DFT results

## IrAsTe (P2₁3, cubic), Se dopant on an As site, on 1 of 8 sublattice sites
HSE06 hybrid DFT results
remark: doubtful: it includes the strain energy of another functional's geometry
substitution energy: 1.2 eV

## periclase (magnesium oxide), vanadium dopant on a Mg site, on 1 of 27 sublattice sites
LDA+U results
total spin moment per cell: 3 μB
max. atomic spin moment ms: 2.571 μB

## PdPt₁₄Mn (P4/mmm, tetragonal), neutral Pd-on-Pt antisite defect (site 2 of 5), vs. pure elements, 32 atoms/cell
HSE06 hybrid DFT results
remark: doubtful: it includes the strain energy of another functional's geometry
ΔEf: -0.3 eV

## rock-salt YN (Fm-3m), Si substituting for N, 1 in 27
r2SCAN+D3(BJ) results
substitution energy: 6.6 eV

## alpha-quartz SiO2 (P3221), (0001) surface, 7.3 Å film
HSE06@PBE results
computed lowest direct band-gap energy E_dir: 5.684 eV
observed: bulk SiO2 (P42/mnm): optical gap = 8.75 eV (single crystal, 290 K, optical absorption threshold)

## NiCu5Al4 (P3m1)
PET-OMat-S (machine-learned potential) results
formation enthalpy: 0.0 eV per atom

## InWTi₂ (P4/mmm, tetragonal)
HSE12 results
density of states within about 0.4 eV of the Fermi energy: 0.392 states/eV per atom

## Ga₃N₂P (Cmc2₁, orthorhombic), (010) surface plane, thickness t = 8.8 Å
r2SCAN meta-GGA results
ionization potential: 5.6 eV

## Sn₄Ni₄Ca₃ (I4̄3m, cubic), neutral vacancy on the Ni sublattice, supercell of 33 atoms
HSE06 hybrid DFT results
density of states within about 0.4 eV of the Fermi energy: 0.471 states/eV per atom

## ordered Ge₀.₇₅Si₀.₂₅ (P3, trigonal), neutral vacancy on the Si sublattice (site 3 of 3), Ge-rich limit, 72-atom supercell
vdW-DF2 results
remark: doubtful: it includes the strain energy of another functional's geometry
ΔEf: 1.2 eV

## AlWO₄ (C2/m, monoclinic), Re dopant on an Al site, on 1 of 8 sublattice sites
r2SCAN meta-GGA results
lattice parameter a: 9.205 angstrom
lattice parameter b: 5.713 angstrom
length of lattice vector c: 4.602 angstrom
mean dopant-site bond length (CN = 6): 1.999 angstrom
relative change in volume per atom: 1.797 %

## NiCoY₂B₂N₂ (P4̄m2, tetragonal), Zn dopant on a Co site, on 1 of 4 sublattice sites
r2SCAN meta-GGA results
density of states within about 0.4 eV of the Fermi energy: 0.342 states/eV per atom

## Al₃Zn₄CuLa₂ (P4̄m2, tetragonal), neutral vacancy on the Zn sublattice (site 3 of 3), vs. pure elements, 30 atoms/cell
SG4 results
remark: doubtful: it includes the strain energy of another functional's geometry
ΔEf: 1.4 eV

## Al₇Pd₂Hf₃ (C2/m, monoclinic), neutral vacancy on the Hf sublattice (16-fold site), vs. pure elements, 36 atoms/cell
r2SCAN meta-GGA results
ΔEf: 3.6 eV

## hexagonal molybdenum disilicide
RPA@r2SCAN results
formation enthalpy: -0.4 eV per atom
observed: MoSi2 (I4/mmm): formation enthalpy = -131.4 kJ/mol (298 K)

## GaRuMg₂ (P6₃/mmc, hexagonal), (101̄0) surface plane, thickness t = 11.2 Å
r2SCAN meta-GGA results
workfunction: 3.6 eV

## geikielite (magnesium titanate), Cd dopant on a Ti site, Cd doping level: 25%
HLE17 results
total spin moment per cell: 2 μB
max. atomic spin moment ms: 0.519 μB

## Pt₃Ru₂ (R3̄m, rhombohedral)
GGA-PBEsol results
volume: 14 Å3/atom

## ZnPt₂Rh (I4/mmm, tetragonal), (100) surface plane, thickness t = 5.8 Å
GGA-PBEsol results
surface formation energy: 2.1 J m⁻²

## AuRb₂Br₄ (P4/mmm, tetragonal)
r2SCAN meta-GGA results
bulk modulus B: 11 GPa

## Cu₂SiS₃ (Cmc2₁, orthorhombic), (100) surface plane, thickness t = 5.4 Å
HSE06 hybrid DFT results
average nearest-neighbor distance: 2.159 angstrom
slab thickness between the outermost nuclei: 3.665 angstrom
minimum distance between any two atoms: 2.087 angstrom

## CuO₂Br (R3̄m, rhombohedral)
MACE-MPA-0 (machine-learned potential) results
formation enthalpy: -0.3 eV per atom

## TiHf₂C₂ (C2/m, monoclinic)
HSE06 hybrid DFT results
remark: doubtful: it includes the strain energy of another functional's geometry
formation enthalpy: -0.9 eV per atom

## alpha-gallium oxide
GGA-PBEsol results
computed max. energy gap near EF: 2.671 eV
computed HOMO-LUMO gap: 2.671 eV
observed: band gap = 5.1 eV (α, corundum)

## PtZr₂Mg, (110)-cut slab, approximately 12 Å thick
v2-sregTM results
density of states within about 0.2 eV of the Fermi energy: 0.708 states/eV per atom

## PtNi2CuAl4 (P4mm)
vdW-DF results
density of states within about 0.2 eV of the Fermi energy: 0.312 states/eV per atom

## NiS₆F₂ (C2/m, monoclinic)
HSE06 hybrid DFT results
remark: not the ground state
magnetic moment: 0.2 μB per atom

## Hg₂Cd₂SeTe₂S (Cm, monoclinic)
r2SCAN meta-GGA results
crystallographic density Dx: 6.581 g/cm3
average nearest-neighbor distance: 2.666 angstrom
lattice parameter a: 30.11 angstrom
lattice parameter b: 4.459 angstrom
length of lattice vector c: 7.717 angstrom
β (conventional cell): 104.8 °

## CrCaP₂O₇ (P1̄, triclinic), neutral Ca-on-Cr antisite defect, supercell of 44 atoms
rMS-RPBEl results
remark: not the ground state
computed max. energy gap near EF: 1.625 eV
computed HOMO-LUMO gap: 1.625 eV

## Fe₂Sb₂SeS (P1̄, triclinic)
GGA-PBEsol results
volume: 17 Å3/atom

## Ta2CuAl5 (P4/mmm), neutral Al vacancy (next to 6 Al, 2 Cu and 4 Ta), 32-atom cell
GGA-PBEsol results
density of states within about 0.4 eV of the Fermi energy: 0.526 states/eV per atom

## Mo₂Ti₂S₅Se₃ (P3m1, trigonal), neutral vacancy on the S sublattice (site 4 of 5), vs. pure elements, 36 atoms/cell
HSE06+D3(BJ) results
remark: doubtful: it includes the strain energy of another functional's geometry
ΔEf: 4.1 eV